DFT results

monoclinic Au8InSn2 (C2/m, no. 12) (-0.75% (001) biaxial strain) was studied in GGA-PBEsol, where its a equals 15.13 Å, its cell parameter along the b axis equals 4.104 Å, its c equals 6.769 Å, its mass density equals 15.70 g/cm3, its mean distance to the closest neighbouring atom equals 2.881 Å and its shortest Au–X distance (X in the first shell) equals 2.855 Å.

Within DFT-LDA, cubic Co4NbRh (F-43m, no. 216) (FM configuration) is found to have a DOS near E_F (about ±0.2 eV) of 1.590 states/eV per atom, a spin polarisation near the Fermi level of -61.58 % and a maximum local spin moment of 1.381 μB.

tetragonal CuGa2Te4 (P-42m, no. 111) was studied in GGA-PBEsol (remark: without LO-TO splitting), where its highest phonon wavenumber at q = 0 (without LO–TO splitting) equals 226 cm⁻¹.

Within mBJ, Si5Ge3Sn2 (Cm) is found to have a directional harmonic mean hole mass ⟨1/m_h*⟩⁻¹ of 0.189 m0.

hexagonal IrSb (P6_3mc, no. 186) was studied in HSE06 hybrid DFT (remark: doubtful: it includes the strain energy of another functional's geometry), where its total energy with respect to the P63/mmc structure equals 536.4 meV per atom.

rhombohedral Cd3PbS3Se (R3m, no. 160) (external pressure of 2 GPa) was studied in HSE06 hybrid DFT, where its theoretical lowest direct band-gap energy E_dir equals 1.928 eV.

Within HSE06 hybrid DFT, tetragonal Cr2Ge2Np (I4/mmm, no. 139) is found to have a DOS near E_F (about ±0.2 eV) of 0.620 states/eV per atom, a spin polarisation near the Fermi level of 64.24 % and a maximum local spin moment of 3.513 μB.

Within MACE-MPA-0 (machine-learned potential), Sc3Hf2ZrIr6 (Cmmm) (remark: doubtful: it relaxed to a cell whose proportions differ from the given one's by over 8%) is found to have a formation enthalpy of -0.96 eV per atom.

pyrite-type LiO2 (external pressure of 5 GPa) was studied in r2SCAN meta-GGA, where its cell volume per atom equals 8.4 Å^3/atom. When LiO2 (Fm-3m) at ambient pressure is measured, the volume is 8.59 Å³/atom (diffraction).

Within DD-RSH-CAM, triclinic Br14C20N4 (P-1, no. 2) (external pressure of 3 GPa) is found to have a theoretical lowest direct band-gap energy E_dir of 2.707 eV.

tetragonal MoN4Na2Si (I-4, no. 82) was studied in HSE06 hybrid DFT, where its mass density equals 3.478 g/cm3, its mean distance to the closest neighbouring atom equals 1.936 Å, its a equals 5.169 Å, its c equals 8.080 Å and its average distance from the Si site to its 4 nearest neighbors equals 1.732 Å.

Within HSE06 hybrid DFT, triclinic BrCl2Cu3Te6 (P1, no. 1) is found to have a cell volume per atom of 27.1 Å^3/atom.